HfZrC2 (space group P-6m2)
functional: PBEsol
atomic volume: 15 Å³ per atom

HfSiC2 (space group P3m1)
functional: LDA
atomic volume: 13 Å³ per atom

Ba3Zn2Cd (space group P-3m1)
functional: PBEsol
atomic volume: 33 Å³ per atom

CsCl-type ScCu
functional: MACE-MPA-0 (machine-learned potential)
atomic volume: 17 Å³ per atom
lab value: volume 17.26 Å³/atom (diffraction)

delta-TiH2
functional: PBEsol
atomic volume: 7 Å³ per atom
lab value: volume 7.42 Å³/atom (diffraction)

tetragonal Pt2Si
functional: CHGNet 0.3.0 (machine-learned potential)
remark: doubtful
atomic volume: 16 Å³ per atom
lab value: volume 15.49 Å³/atom (diffraction)

zinc-blende CdTe (space group F-43m), +0.8% uniaxial strain along [110]
functional: MACE-MPA-0 (machine-learned potential)
atomic volume: 37 Å³ per atom
lab value: unstrained CdTe (F-43m): volume 34.01 Å³/atom (diffraction)

rock-salt ZrN, 2.5 GPa
functional: r2SCAN
atomic volume: 12 Å³ per atom
lab value: ZrN (Fm-3m) at ambient pressure: volume 11.99 Å³/atom (diffraction)

rock-salt TaC
functional: PBEsol
atomic volume: 11 Å³ per atom
lab value: volume 11.04 Å³/atom (diffraction)

Hf2Pd (space group I4/mmm)
functional: r2SCAN
atomic volume: 19 Å³ per atom
lab value: volume 19.48 Å³/atom (diffraction)

zinc-blende BeS (space group F-43m)
functional: LDA
atomic volume: 14 Å³ per atom

galena (PbS) (space group Fm-3m), +3.6% biaxial strain in the (001) plane
functional: PBE
atomic volume: 29 Å³ per atom
lab value: unstrained PbS (Fm-3m): volume 25.91 Å³/atom (150 K, diffraction)